Computed values

Calculations on Ag2GaBO4 (I-4) with MACE-MPA-0+D3(BJ) (machine-learned potential) yield a lowest optical phonon frequency at Γ (imaginary shown as negative) of 64.65 cm⁻¹. Calculations on WPt2Al (P4/mmm) with TM yield an enthalpy of formation of -0.50 eV per atom. With GGA-PBEsol, we obtain for Ga3BNP3 (Amm2) a theoretical density of 4.372 g/cm^3, a ⟨dNN⟩ of 1.983 Å, a cell parameter a of 3.485 Å, a lattice constant b of 7.088 Å, a c lattice constant of 10.05 Å and an average distance from the P site to its first coordination shell of 2.005 Å. In experiments on HfO2 (monoclinic, P21/c), the highest zone-centre phonon is 774 cm⁻¹ (highest Raman-active mode, Raman spectroscopy). Calculations on ferroelectric orthorhombic hafnium oxide with GGA-PBEsol (remark: without LO-TO splitting) yield a maximum zone-center phonon frequency (no LO-TO splitting) of 726 cm⁻¹. Calculations on BaSr2CaPd (P4/mmm) with GGA-PBEsol yield a lowest optical phonon frequency at Γ (imaginary shown as negative) of 36.45 cm⁻¹, a phonon-limited basal-plane resistivity at 300 K of 37.39 uOhm cm, a c-axis ρe-ph at 300 K of 26.37 uOhm cm, an electron-phonon coupling constant λ of 0.177 and an electronic mean free path ℓ at 300 K of 9.762 nm. Calculations on ordered GaTa0.5Nb0.5O4 (P2) with HSEsol+SOC yield an incompressibility of 232 GPa. With r²SCAN, we obtain for Cd7STe6 (R-3m) an atomic volume of 26.9 Å3/atom. With GGA-PBEsol, we obtain for Sc2Se2Te (Immm) (remark: doubtful) an electron effective mass m* of 0.41 m_e. With Stillinger-Weber (force field), we obtain for wurtzite CdSe (P63mc) (+2% biaxial strain in the (10-10) plane, other dimensions held) an energy difference ΔE with respect to the unstrained lattice of 8.599 meV atom⁻¹ and a mean in-plane stress σ∥ (positive = tensile) of 2.417 GPa. With r²SCAN, we obtain for Na2YBiTe4 (P2/m) (+2% biaxial strain in the (100) plane) an energy difference ΔE with respect to the unstrained lattice of 4.155 meV atom⁻¹ and a mean in-plane stress σ∥ (positive = tensile) of 0.997 GPa. When Ga0.2In0.8N (alloy, P63mc) is measured, the band gap is 0.98 eV (film, 10 K, photoluminescence). Calculations on In4GaN5 (C2/m) with HSE yield a theoretical minimum direct energy gap of 1.722 eV. With r²SCAN, we obtain for BaZn2Sn3 (P6/mmm) a ħω_p (directional average) of 6.723 eV, an ab-plane unscreened plasma frequency of 6.651 eV, a Drude ħω_p (c-axis component) of 6.864 eV, a ⟨ρλ⟩ (orientational average) of 12.05 10⁻¹⁶ Ω m², an ab-plane ρ × λ of 12.45 10⁻¹⁶ Ω m² and a ρλ along the c-axis of 11.33 10⁻¹⁶ Ω m².